GGA-PBE gives FeNi2Sn7 (Fmm2) a largest spin moment on one atom of 1.150 μB. r²SCAN gives RbLaTiO4 (I4mm) a calculated smallest direct gap of 2.946 eV. GGA-PBEsol predicts that MgNb3 (Fm-3m) has a density of states within about 0.2 eV of the Fermi level of 1.118 states/eV per atom and an energy relative to the Pm-3n structure of 21.29 meV/atom. When FePt (P4/mmm) is measured, the net moment is 1.7 μB/atom. r²SCAN predicts that iron platinum (R-3m) (spins ferromagnetic) has a magnetic moment of 1.68 μB per atom. PET-OMat-S (machine-learned potential) gives In6GaSbAs6 (R3m) (remark: without LO-TO splitting) a highest zone-center phonon of 234 cm⁻¹. AM05 gives Be2Zn2STe3 (Cm) (+1% biaxial strain in the (001) plane) an energy relative to the unstrained cell of 1.369 meV/atom and a mean in-plane stress, positive in tension of 0.951 GPa. GGA-PBE gives tetragonal SZO a calculated smallest direct gap of 3.734 eV. GGA-PBE predicts that Hf9Ru4Fe (P6_3/mmc) has a lattice constant a of 8.358 Å and a lattice constant c of 8.677 Å. MACE-MPA-0 (machine-learned potential) predicts that LiAuO (Fddd) (-0.75% uniaxial strain along [100]) has a volume of 13.2 Å³ per atom. Experiment gives unstrained Sn (I4/mmm) a volume of 29.51 Å³/atom (diffraction). MACE-MPA-0 (machine-learned potential) predicts that bct Sn (I4/mmm) (-1.2% uniaxial strain along [100]) has a volume of 27.5 Å³ per atom. GGA-PBEsol predicts that Mg3Zn2CdSe6 (P31m) has a hole mass (harmonic mean over directions) of 0.328 m_e, a shear modulus (Hill average) of 17.57 GPa, a Young's modulus (Hill average) of 47.49 GPa, an elastic constant C11 of 78.94 GPa and an elastic constant C12 of 44.09 GPa. MACE-MPA-0 (machine-learned potential) predicts that Sr2PbZrO6 (Fm-3m) has a longitudinal speed of sound in a polycrystal of 6.031 km/s, a transverse speed of sound in a polycrystal of 3.255 km/s and an elastic Debye temperature of 436.6 K.